Calculated properties

- CaFeOTe (Cmcm, #63): DFT (r2SCAN) V/N 20 Å³/atom
- LaHgGa (P63/mmc): r2SCAN+D3(BJ) formation energy per atom -0.6 eV per atom
- LuAgS₂ (I4₁md, #109): SCAN direction-averaged hole mass m_h (harmonic mean) 0.574 m0
- rhombohedral BiAlO₃ (R3c, #161): AM05 formation energy per atom -2.2 eV per atom
- Mo₄GaTe₄Se₄ (F4̄3m, #216), biaxially strained by -1.5% in the (001) plane: PET-OMat-S (machine-learned potential) V/N 23 Å³/atom; vs experimental value: unstrained Mo4GaTe4Se4 (F-43m): volume 23.03 Å³/atom (diffraction)
- Mn4Fe8NiPd (C2): DFT (r2SCAN) (remark: doubtful: the result may owe much to the strain of another method's geometry) density of electronic states g(E) within roughly 0.4 eV on either side of the Fermi level 0.766 states/eV per atom, spin polarization near the Fermi level -31.00 %, max. atomic spin moment m_s 3.356 μB
- SrAg₃Al₂ (P6/mmm, #191): hybrid DFT (HSE06) (remark: without LO-TO splitting) highest Γ-point phonon frequency 258 cm-1
- AuAgPd₂In₂ (P3m1, #156), +3% biaxial strain in (0001), no Poisson relaxation: DFT (PBEsol) density of electronic states g(E) within roughly 0.2 eV on either side of the Fermi level 0.399 states/eV per atom, average in-plane stress (tensile positive) 8.281 GPa
- Pt₂RuAl₄ (R3m, #160): DFT (r2SCAN) ρ 9.503 g/cm3, mean nearest-neighbour (NN) spacing 2.560 angstrom, unit-cell parameter a 2.869 angstrom, unit-cell parameter c 44.05 angstrom, average of the 12 shortest interatomic distances from the Pt site 2.757 angstrom
- Ru2NiAl3 (P4/mmm): DFT (r2SCAN) unit-cell parameter a 2.976 angstrom, unit-cell parameter c 8.681 angstrom, ρ 7.379 g/cm3, mean nearest-neighbour (NN) spacing 2.541 angstrom, minimum first-shell coordination distance d_min of Al 2.527 angstrom, distance from aluminum to the furthest atom in its first coordination sphere 2.976 angstrom
- LaIn2BiSe4 (P2/m): DFT (r2SCAN) median of the energy distribution of optical transitions 3.009 eV
- silver tantalate (C2/m, #12), at 3 GPa: HSE06+BSE ground-state direct-exciton binding energy 0.555 eV, n_BSE(589 nm) 2.280
- RuCo₂GeSi₂ (Amm2, #38), uniaxially strained by -1% along [001]: DFT (PBEsol) (remark: doubtful: the average over energy may be far from the value at the Fermi level itself, and can even change the other way) density of electronic states g(E) within roughly 0.2 eV on either side of the Fermi level 0.621 states/eV per atom
- MnF3 (Pm-3m), spins alternating (111) planes: DFT (r2SCAN) (remark: doubtful: it includes the strain energy of another functional's geometry) energy referenced to the solution from a ferromagnetic initial guess 556.0 meV per Mn atom
- Ba4SiGe3 (Cm): DFT (r2SCAN) V/N 33 Å³/atom
- W3ReS8 (P-6m2): GFN1-xTB (tight binding) (remark: doubtful: it relaxed to a cell whose proportions differ from the given one's by over 8%) V/N 17 Å³/atom
- nitrogen (P1̄, #2), at 3 GPa: PBEsol+D3 effective mass of electrons 1.15 m0
- L10 MnRh, fixed VRh cell: WC calculated band gap 0.0 eV
- monosilane (I4̄3m, #217): vdW-DF-cx calculated direct gap E_g,dir 7.017 eV
- Zn2HgS2Te (I-4m2), at 1.5 GPa: hybrid DFT (HSE06) unit-cell parameter a 4.091 angstrom, unit-cell parameter c 17.35 angstrom, ρ 5.980 g/cm3, mean nearest-neighbour (NN) spacing 2.445 angstrom, minimum first-shell coordination distance d_min of Zn 2.382 angstrom, distance from zinc to the furthest atom in its first coordination sphere 2.596 angstrom
- Al4Ni3Ag (P-4m2): DFT (r2SCAN) formation energy per atom -0.3 eV per atom
- In₃Ga₄AlAs₈ (Pm, #6), biaxially strained by -1% in the (010) plane: DFT (PBEsol) V/N 24 Å³/atom
- niobium subcarbide (P3̄m1, #164), biaxially strained by +1% in the (112̄0) plane: HSEsol calculated band gap 0.0 eV; vs experimental value: unstrained NbC0.5 (alloy, orthorhombic): band gap 0 eV (a metal, no gap)
- Pb₅S₂SeTe₂ (I4mm, #107), biaxially strained by +0.8% in the (110) plane: LAK direction-averaged hole mass m_h (harmonic mean) 0.401 m0, strain-induced change in total energy 1.025 meV atom⁻¹, average in-plane stress (tensile positive) 0.604 GPa
- NiPtSi₂ (Pmc2₁, #26), fixed IrPtSi₂ cell: DFT (PBEsol) density of electronic states g(E) within roughly 0.2 eV on either side of the Fermi level 0.284 states/eV per atom, Hill-averaged shear modulus G_H 68.44 GPa, E_VRH 173.0 GPa, polycrystalline Poisson's ratio ν (Hill average) 0.264, longitudinal wave velocity of the polycrystalline aggregate 4.900 km/s, S-wave velocity of the polycrystalline material 2.775 km/s
- MgSb₄O₈ (P1̄, #2): HSE06+BSE median of the energy distribution of optical transitions 5.323 eV
- MgHg₂Zn₃Te₆ (Cm, #8): mBJ calculated direct gap E_g,dir 1.308 eV
- PdAu₃Sn₆ (P3m1, #156): MACE-MPA-0 (machine-learned potential) formation energy per atom -0.2 eV per atom
- CaCu₂Al (R3̄m, #166): DFT (PBEsol) Θ_D (elastic) 353.6 K
- ordered Hg₀.₂₅Cd₀.₇₅S (R3m, #160), fixed HgZn₃S₄ cell: AM05 effective mass of electrons 0.12 m0
- MoPtAgAl (F4̄3m, #216): LAK density of electronic states g(E) within roughly 0.2 eV on either side of the Fermi level 0.577 states/eV per atom, Fermi-surface average of v_F 2.635 10⁵ m/s, spin polarization near the Fermi level 81.35 %, max. atomic spin moment m_s 1.594 μB
- MgV₂B₆ (P6/mmm, #191): TPSS formation energy per atom -0.5 eV per atom